Calculated properties

* IrNi5 in P-62m, -0.75% biaxial strain in the (0001) plane: DFT-PBEsol V/N 11.0 Å³/atom
* WV₄C₅ in P3m1: DFT-PBEsol E_f -0.01 eV/atom
* SrPbZn2O2S2 in P3m1, +2.4% uniaxial strain along [11-20], other dimensions held: hybrid DFT (HSE06) calculated VBM–CBM gap 3.26 eV
* Pb₅S₂SeTe₂ in I4mm, +3% (110) biaxial strain, out-of-plane dimension fixed: AK13 conduction-band effective mass 0.50 m₀
* Ca₂TeF₂ in P3̄m1, under biaxial strain of -1% in the (112̄0) plane: MACE-MPA-0 (machine-learned potential) V/N 21.0 Å³/atom
* Hf3ScBi2 in P-4m2: DFT (r2SCAN) average DOS within approximately ±0.2 eV of the Fermi level 0.857 states/eV per atom
* RhCu₂Al₃ in P3̄m1: DFT (LDA) average DOS within approximately ±0.2 eV of the Fermi level 0.221 states/eV per atom
* SbAlCl₆ in C2/m: vdW-DF-C09 V/N 27.7 Å³/atom
* K₂MgCl₂Br₂ in I4/mmm: vdW-DF-cx conduction-band effective mass 0.38 m₀
* BiSbSTe₂ in Imm2: DFT-PBEsol E_f -0.02 eV/atom
* Ti₂NbWC₃ in Cm: DFT-PBEsol V/N 11.4 Å³/atom
* CaCu₂S₂ in P3̄m1: HSE12s calculated Eg^dir 2.645 eV, harmonic mean of the directional hole effective masses 0.549 m₀
* Pb3Ti2O5F4 in I4/mmm, at 4 GPa: hybrid DFT (HSE06) calculated Eg^dir 3.245 eV
* Fe13Ga3 in Amm2: SCAN magnetic moment per atom 2.10 Bohr magnetons per atom
* C₇H₈N₂O₂ in Cc: HSE06+D3 calculated VBM–CBM gap 2.76 eV [measured: optical gap 2.49 eV (powder, diffuse reflectance)]
* Sc₂MnCuSi₄ in Amm2, under biaxial strain of +2.4% in the (001) plane: CHGNet 0.3.0 (machine-learned potential) total energy per atom referenced to zero strain 10.13 meV/atom, ⟨σ∥⟩ (tension positive) 4.511 GPa
* MgCdHg2Se4 in Amm2: hybrid DFT (HSE06) V/N 28.6 Å³/atom
* Ge₃Pb₃C₄ in R3m: DFT (r2SCAN) mass density 8.172 g/cc, average nearest-neighbour interatomic distance 2.227 angstrom, lattice constant a 3.175 angstrom, unit-cell edge length c 61.96 angstrom, average distance from the Pb site to the atoms in its nearest-neighbour shell 2.361 angstrom
* TiV₂NbO₈ in P2/m, under 7.5 GPa pressure: hybrid DFT (HSE06) magnetic moment per atom 0.25 Bohr magnetons per atom
* Mg₄Sn₃GeP₈ in P1: DFT (r2SCAN) mass density 3.315 g/cc, average nearest-neighbour interatomic distance 2.457 angstrom, lattice constant a 6.682 angstrom, lattice constant b 7.020 angstrom, unit-cell edge length c 8.264 angstrom, average P-site bond length (4 nearest neighbors) 2.508 angstrom
* AgTlCoCl₄ in I4̄, 120° spin-spiral state: DFT-PBEsol maximum atom-resolved spin moment 2.373 μB, ΔE with respect to the parallel-spin start 2.433 meV per Co atom
* RuNi3SiGe in P-6m2: PET-OMat-S (machine-learned potential) lowest optical phonon frequency at Γ (imaginary shown as negative) -45.90 cm-1
* Rb2LiAuH6 in I4/mmm, +1% uniaxial strain along [100]: GLLB-SC (remark: doubtful) harmonic mean of the directional hole effective masses 1.204 m₀
* Re₃Si in Pm3̄n: LAK E_f 0.21 eV/atom [measured: Re3Si (phase not stated): formation enthalpy -12.6 kcal/mol (298 K)]
* C₈H₆Br₄ in P1̄, under 8 GPa pressure: DFT (LDA) V/N 10.4 Å³/atom [measured: C8H6Br4 (P-1) at ambient pressure: volume 14.70 Å³/atom (100 K, diffraction)]
* CaPdGa₂Ge in I4mm: hybrid DFT (HSE06) V/N 19.2 Å³/atom
* Ba₂Sc₂O₅ in P4/mmm: DFT-PBEsol Voigt–Reuss–Hill shear modulus 47.33 GPa, VRH-averaged elastic modulus E 125.1 GPa, elastic constant C11 175.8 GPa, elastic constant C12 142.9 GPa, elastic constant C13 68.17 GPa
* USn in I4₁/amd: MACE-MPA-0 (machine-learned potential) (remark: without LO-TO splitting) highest-frequency Γ mode without LO–TO splitting 147 cm-1
* Ti6W5Rh in Immm: SevenNet-l3i5 (machine-learned potential) E_f -0.27 eV/atom
* Ni₈Ge in I4/mmm: SevenNet-l3i5 (machine-learned potential) lowest optical phonon frequency at Γ (imaginary shown as negative) 134.9 cm-1
* CsMnFeCl₆ in P312: DFT-PBEsol (remark: not the ground state) E_f -1.18 eV/atom
* N-Nb2O5 in C2/m, +2% biaxial strain in the (001) plane: DFT-PBEsol conduction-band effective mass 0.76 m₀ [measured: Nb2O5 (α): electron mass 4 m_e (oxygen-deficient, n-type, Seebeck effect)]